First-principles data

Task: estimate the DFT (r2SCAN) result for MgZn3O4 (space group R-3m) (at 4 GPa).
Answer: unit cell dimension a 2.991 angstrom, c 29.28 angstrom, density 6.249 g/cm3, ⟨d_NN⟩ 2.107 angstrom, shortest center-to-vertex distance in the Zn coordination polyhedron 2.121 angstrom and longest Zn–X distance (X = first-shell neighbor) 2.130 angstrom

Task: estimate the rVV10 result for ordered TlGaS1.5Se0.5 (space group Cm, No. 8).
Answer: E_f -0.63 eV atom⁻¹

Task: estimate the hybrid DFT (HSE06) result for Ni3C (space group R-3c) (+2.4% biaxial strain in the (0001) plane, other dimensions held) (remark: without LO-TO splitting).
Answer: highest-frequency Γ mode without LO–TO splitting 672 cm⁻¹

Q: What does PET-OMAD-S (machine-learned potential) give for MgSc2HfN4 (space group P2/m, No. 10) (+2% uniaxial strain along [100]) (remark: without LO-TO splitting)?
A: The highest-frequency Γ mode without LO–TO splitting is 674 cm⁻¹.

Task: estimate the TASK result for zincblende cadmium telluride (+3% uniaxial strain along [001], other dimensions held).
Answer: computed bandgap energy 1.77 eV
Experimentally, unstrained CdTe (F-43m) has a band gap of 1.5 eV (bulk).

Task: estimate the hybrid DFT (HSE06) result for ordered InSb0.75As0.25 (space group Pm-3m, No. 221).
Answer: E_f 0.01 eV atom⁻¹

Q: What does HISS give for Mg2C3 (magnesium sesquicarbide) (space group C2/m, No. 12) (+3% biaxial strain in the (100) plane, other dimensions held)?
A: The computed bandgap energy is 2.25 eV.

Task: estimate the hybrid DFT (HSE06) result for Li3As (space group Pm-3n) (on the lattice of Li3P).
Answer: computed direct band gap 1.498 eV

Q: What does DFT (PBEsol) give for Ta2NbN3 (space group P-62c, No. 190)?
A: The frequency of the lowest Γ-point optical mode (negative values denote imaginary frequencies) is 151.6 cm⁻¹.

Task: estimate the r²SCAN+D4 result for rhombohedral LaAlO3 (space group R-3c).
Answer: average volume per atom 10.8 A^3/atom
In experiments on LaAlO3 (R-3c), the volume is 11.05 Å³/atom (diffraction).

Task: estimate the DFT (r2SCAN) result for BaAgZnIn (space group R3m).
Answer: DOS within ~0.2 eV of E_F 0.718 states/eV per atom and average Fermi velocity 4.054 10⁵ m/s

Task: estimate the DFT (r2SCAN) result for TiRuAl2 (space group Fm-3m, No. 225).
Answer: E_f -0.51 eV atom⁻¹